According to EAM (force field), the (11-20) surface of Ag1 Al2 Ni1 (R3m, no. 160) (4.3 Å film) has a surface energy of 1.3 J/m².
At the r2SCAN+D3(BJ)-ATM level, ordered Mg0.5Zn0.5O (R-3m, no. 166) shows an energy of formation of -2.3 eV per atom.
According to LDA, Cr1 F6 K2 Mg1 (I4/mmm, no. 139) (remark: doubtful: it includes the strain energy of another functional's geometry) has an energy of mixing from KCrF3 and KMgF3 in the C2/m structure of 23.40 meV/atom.
At the PBEsol level, the (11-20) surface of In1 O4 Sc1 Zn1 (R3m, no. 160) (5.1 Å film) shows a calculated smallest direct gap of 1.791 eV.
At the r2SCAN+D3(BJ) level, chlorine on the sulfur site (next to 3 Mo) in ordered W0.5Mo0.5S2 (P-6m2, no. 187) (2.78% Cl) shows a lattice constant a of 3.173 Å, a lattice constant c of 12.34 Å, a mean distance from the doped site to its 3 nearest neighbours of 2.500 Å and a change in volume per atom of 0.126 %.
At the r2SCAN level, the (0001) surface of D019 WIr3 (P63/mmc) (4.4 Å film) shows a mean distance to the nearest neighbour of 2.562 Å, a distance between the film's outermost nuclei of 2.107 Å and a shortest distance between two atoms of 2.562 Å.
At the PBE0 level, CuPt-ordered InP0.5As0.5 shows a calculated widest gap near the Fermi level of 1.748 eV and a calculated gap between filled and empty levels of 1.748 eV.
At the LDA level, the (11-20) surface of ordered In0.5Ga0.5N (P3m1, no. 156) (10.0 Å film) shows a calculated smallest direct gap of 0.767 eV. Measurements on In0.5Ga0.5N (alloy, wurtzite, P63mc) find a band gap of 1.75 eV (film, 295 K, optical absorption).
According to PBE, the (001) surface of iron diantimonide (Pnnm, no. 58) (7.8 Å film) (remark: doubtful) has a surface energy of 1.1 J/m².
According to r2SCAN+rVV10, a neutral Se vacancy in Be4TeSe3 (P-43m) (32-atom cell) has a calculated widest gap near the Fermi level of 1.698 eV and a calculated gap between filled and empty levels of 1.698 eV.
At the LDA level, a neutral B interstitial in HfTiN2 (P-6m2) (36-atom cell) shows a density of states within about 0.4 eV of the Fermi level of 0.325 states/eV per atom.
According to LDA, Au3 Co1 Cu2 In6 (P2/m, no. 10) (remark: doubtful: it includes the strain energy of another functional's geometry) has an energy of mixing from CoAuIn2 and CuAuIn2 in the Cmmm structure of -23.11 meV/atom.
At the PBE level, InAlS3 (R-3) shows a hole mass (harmonic mean over directions) of 0.720 m_e, a shear modulus (Hill average) of 32.74 GPa, a Young's modulus (Hill average) of 86.60 GPa, an elastic constant C11 of 139.7 GPa and an elastic constant C12 of 66.56 GPa.
According to PBEsol, nickel on the zinc site in Cd1 Mg1 O3 Zn1 (Cm, no. 8) (1 in 6) has a substitution energy of 2.4 eV.
According to PW91, palladium ditelluride (Pa-3, no. 205) (remark: doubtful: it includes the strain energy of another functional's geometry) has an energy of formation of -0.3 eV per atom. When PdTe2 (P-3m1) is measured, the formation enthalpy is -75.75 kJ/mol (298.15 K, solution calorimetry).
According to PBE, zinc on the gallium site (next to 4 P) in Ga3 P2 Sb1 (P3m1, no. 156) (8.33% Zn) has a density of states within about 0.4 eV of the Fermi level of 0.086 states/eV per atom.
At the PBEsol level, silicon on the gallium site (site 2 of 2) in Al1 Ga2 P3 (P3m1, no. 156) (12.5% Si) (remark: doubtful) shows a net spin moment of the cell of 0.219 μB and a largest spin moment on one atom of 0.016 μB.
At the r2SCAN+D3(BJ) level, a nanosheet of bismuth(III) telluride (R-3m, no. 166) (2 layers) shows an electron affinity of 4.3 eV. Experiment gives Bi2Te3 (R-3m) an electron affinity of 5.2 eV.
According to PBE, B33 NiTi has a volume of 14 Å³ per atom. When NiTi (P21/m) is measured, the volume is 13.70 Å³/atom (diffraction).
According to PBE, zirconium on the hafnium site in Cu3Au-type HfRh3 (1 in 8) has a density of states within about 0.4 eV of the Fermi level of 0.909 states/eV per atom.
According to r2SCAN, the (010) surface of In3PAsSb (Imm2) (8.7 Å film) has a calculated smallest direct gap of 0.985 eV.
At the PBEsol level, the (100) surface of TiMoN (Imma) (4.1 Å film) shows a density of states within about 0.2 eV of the Fermi level of 0.990 states/eV per atom.
At the PBE level, indium on the germanium site in Ga2 Ge1 Mg1 N4 (Pmm2, no. 25) (under +2% of biaxial strain in the (001) plane (on the ordered crystal's own axes), 1 in 4) (remark: doubtful: it includes the strain energy of another functional's geometry) shows a substitution energy of 1.8 eV.
According to PBE, Pd3PtSe4S4 (P-1) (remark: doubtful: it relaxed to a cell whose proportions differ from the given one's by over 8%) has a calculated band gap of 0.5 eV.